{"formula": "Hf3ZrC2N2", "sg": "Pm", "case": "neutral Zr vacancy, 32-atom cell, from the pure elements", "xc": "DFT-PBEsol", "formation energy [eV]": 5.71}
{"formula": "TaAs2", "sg": "C2/m", "xc": "PW91", "calculated band gap [eV]": 0.00}
{"formula": "monoclinic Ga₄PAsSb₂", "sg": "Cm", "case": "(010)-oriented surface, film thickness 10.3 Å", "xc": "DFT-PBEsol", "mean distance to the nearest neighbour [Å]": 2.442, "distance between the film's outermost nuclei [Å]": 9.044, "shortest distance between two atoms [Å]": 2.316}
{"formula": "MgGeNSb", "sg": "P3m1", "case": "neutral Ge interstitial, 36-atom cell, from the pure elements", "xc": "DFT-PBE", "remark": "doubtful: it includes the strain energy of another functional's geometry", "formation energy [eV]": 1.70}
{"formula": "orthorhombic GeSi₇", "sg": "Amm2", "case": "In_Ge defect, sublattice concentration 1/4", "xc": "SCAN", "remark": "doubtful: it includes the strain energy of another functional's geometry", "substitution energy [eV]": 1.31}
{"formula": "SnGeO4", "sg": "Cmmm", "case": "In substituting for Ge, 1 in 4", "xc": "r²SCAN+rVV10", "substitution energy [eV]": 2.16}
{"formula": "Mg3P2", "sg": "P-3m1", "observed": "Mg3P2 (Ia-3): band gap = 1.6 eV (approximate value)", "xc": "DFT-HSE06", "calculated band gap [eV]": 1.83}
{"formula": "hexagonal NbWS₂Se₂", "sg": "P6̄m2", "case": "Cl_S defect, sublattice concentration 1/8", "xc": "PBE+D3(BJ)", "density of states within about 0.4 eV of the Fermi level [states/eV per atom]": 0.470}
{"formula": "Au2Cu3Al5", "sg": "C2/m", "xc": "EAM (force field)", "remark": "doubtful: it relaxed to a cell whose proportions differ from the given one's by over 8%", "shear modulus (Hill average) [GPa]": 17.03, "Young's modulus (Hill average) [GPa]": 48.23}
{"formula": "hexagonal InGaO₃", "case": "v_In⁰ defect, 30-atom cell, chemical potentials of the pure elements", "xc": "MACE-MPA-0 (machine-learned potential)", "formation energy [eV]": 7.89}
{"formula": "monoclinic Cd₂YBiO₄Br₂", "sg": "Pm", "xc": "DFT-r2SCAN", "remark": "doubtful", "hole mass (harmonic mean over directions) [m_e]": 2.071}
{"formula": "tetragonal ZrTiO₄ (zirconium titanate)", "sg": "I4̄m2", "case": "(100)-oriented surface, film thickness 7.8 Å", "observed": "bulk ZrTiO4 (alloy, Pbcn): band gap = 3.65 eV (diffuse reflectance at room temperature)", "xc": "DFT (LDA)", "calculated smallest direct gap [eV]": 3.066}